DFT results

According to DFT-LDA, a (1 0 0) slab of alpha-ZrSi in Pnma, orthorhombic (10.4 Å film) has a work function φ of 3.00 eV.
According to BLYP, a (1 0 0) slab of SnScSe2I in I-4m2, tetragonal (4.5 Å film) has a calculated VBM–CBM gap of 1.61 eV.
At the DFT (PBE) level, a (1 0 0) slab of PbSnSeTe in P4/nmm, tetragonal (4.4 Å film) (remark: doubtful: it includes the strain energy of another functional's geometry) shows a surface energy of 0.15 J m-2.
According to Tersoff (force field), a (1 1 0) slab of B3 ZnO (4.9 Å film) has a surface energy of 0.65 J m-2.
At the DFT (PBE) level, a neutral Li vacancy (next to 4 Li and 4 Sb) in Li3Sb in Fm-3m (32-atom cell) shows an average displacement of first-nearest-neighbor atoms away from the defect site of -0.386 Å and a maximum host-atom displacement Δr_max of 0.795 Å.
According to DFT (PBE), a (10-10) slab of wurtzite MgTe (12.0 Å film) has an electron affinity of 3.40 eV.
At the DFT (PBE) level, a (11-20) slab of Ga2NAs in P3m1, trigonal (5.4 Å film) shows an electron affinity of 4.55 eV.
According to HSE06 hybrid DFT, Pb4Si5Ge3 in P3m1 (remark: doubtful: the step to a band edge, which was taken from another method's bands, may not hold here) has a calculated VBM–CBM gap of 0.00 eV.
According to MACE-MPA-0 (machine-learned potential), a neutral Ta vacancy (site 1 of 2) in Ta2NbVN4 in Cm (24-atom cell, from the pure elements) has a ΔEf of 2.02 eV.
According to DFT-LDA, VNbSe4 in Cmmm has a mean density of states in a window of roughly ±0.2 eV centred on EF of 0.750 states/eV per atom and a largest local magnetic moment (spin contribution) of 0.029 Bohr magnetons.
At the rev-vdW-DF2 level, a sheet of CdI2-type GeI2 in P-3m1 (1 layer) shows a mean nearest-neighbour (NN) spacing of 3.018 Å, a separation of the outermost nuclei along the surface normal of 3.531 Å and a lattice parameter a of 4.239 Å.
At the DFT (PBE) level, a (1 0 0) slab of AlGa4P5 in I-4, tetragonal (13.1 Å film) shows a surface energy of 1.12 J m-2.
According to r2SCAN meta-GGA, ZrP2S6 in P4_2/m, tetragonal has a volume of 24.5 Å3/atom.
At the DFT (PBE) level, a (0 1 0) slab of NbTa2CN2 in Amm2, orthorhombic (18.5 Å film) shows a mean density of states in a window of roughly ±0.2 eV centred on EF of 0.368 states/eV per atom.
At the DFT (PBE) level, a (0 1 0) slab of MoWNb in Fmm2, orthorhombic (11.3 Å film) shows a work function φ of 4.74 eV.
According to LDA+U, VLa3O6 in P-62m, hexagonal has a largest local magnetic moment (spin contribution) of 1.776 Bohr magnetons.
According to DFT (PBEsol), substitutional Cu on the Ge site (Cu_{Ge}) in a sheet of GeSe (1 in 16) has a lattice parameter a of 3.882 Å, a b of 4.086 Å, a separation of the outermost nuclei along the surface normal of 2.987 Å, an average distance from the dopant site to its 3 nearest neighbors of 2.365 Å and a relative variation of the area per atom of -1.371 %.
At the HSE06@PBE level, the (100) surface of α-MgH2 in P42/mnm (11.3 Å film) shows a calculated minimum direct band gap of 4.715 eV.
At the DFT (PBEsol) level, ZrLu2Ba in P-6m2, hexagonal shows a heat of formation of 0.22 eV/atom.
At the DFT (PBE) level, an isolated sheet of Ga2TeS shows a largest normal-mode wavenumber at the simulation cell's Brillouin-zone center of 293.9 1/cm.
In experiments on bulk Ta2O5 (Amm2), the band gap is 4.0 eV (powder, diffuse reflectance). At the HSE06@PBE level, a (0 1 0) slab of Ta2O5 in Cmmm, orthorhombic (19.7 Å film) shows a calculated minimum direct band gap of 3.866 eV.
At the DFT (PBE) level, the (11-20) surface of MgZnSe2 in P3m1 (6.2 Å film) shows an electron affinity of 3.51 eV.
Experiment gives Si (Fd-3m) a vacancy formation energy of 3.6 eV (error 0.5 eV). At the DFT (PBE) level, a neutral lattice vacancy (V_{Si}) in diamond cubic Si (32-atom cell, from the pure elements) shows a ΔEf of 3.74 eV.
At the DFT (PBEsol) level, a (0 1 0) slab of HfO2 in P2_12_12, orthorhombic (5.1 Å film) shows a mean nearest-neighbour (NN) spacing of 1.959 Å, a film thickness (nucleus to nucleus) of 4.382 Å and a shortest interatomic distance of 1.946 Å.
According to SevenNet-0 (machine-learned potential), NiPdGe2 in Pmn2_1, orthorhombic has a lowest Γ-point phonon frequency excluding acoustic modes (imaginary reported as negative) of 58.58 1/cm.
At the DFT (PBEsol) level, a neutral Ge vacancy (V_{Ge}) (site 2 of 3) in Si5C2Ge3 in Cm, monoclinic (30-atom cell, from the pure elements) shows a ΔEf of 1.46 eV.
At the r2SCAN meta-GGA level, CsCl-type LiAg in Pm-3m (remark: doubtful) shows a mean density of states in a window of roughly ±0.4 eV centred on EF of 0.249 states/eV per atom.
At the r2SCAN meta-GGA level, a (11-20) slab of L11 PdPt in R-3m, rhombohedral (5.6 Å film) (remark: doubtful: it includes the strain energy of another functional's geometry) shows a surface energy of 2.01 J m-2.
According to DFT (PBE), CdFeCoSb2P6O24 in R3 (remark: doubtful) has an alloy formation enthalpy from the R-3 parent compounds CdFe2Sb2P6O24 and CdCo2Sb2P6O24 of 0.768 meV atom⁻¹.
According to DFT (PBE), substitutional B on the Ge site (B_{Ge}) in BaGeF6 in R-3m, rhombohedral (under +1.6% of biaxial strain in the (0001) plane, 1 in 4) has a calculated widest band gap in the vicinity of the Fermi level of 5.335 eV and a calculated highest occupied to lowest unoccupied eigenvalue gap of 0.000 eV.
In experiments on Mn (bcc), the work function is 4.1 eV. According to revPBE, the (111) surface of Mn in Fm-3m (14.2 Å film) (remark: doubtful) has a work function φ of 4.91 eV.
According to DFT (PBE), Au4MnSc in C2/m, monoclinic has a shortest interatomic distance of 2.800 Å.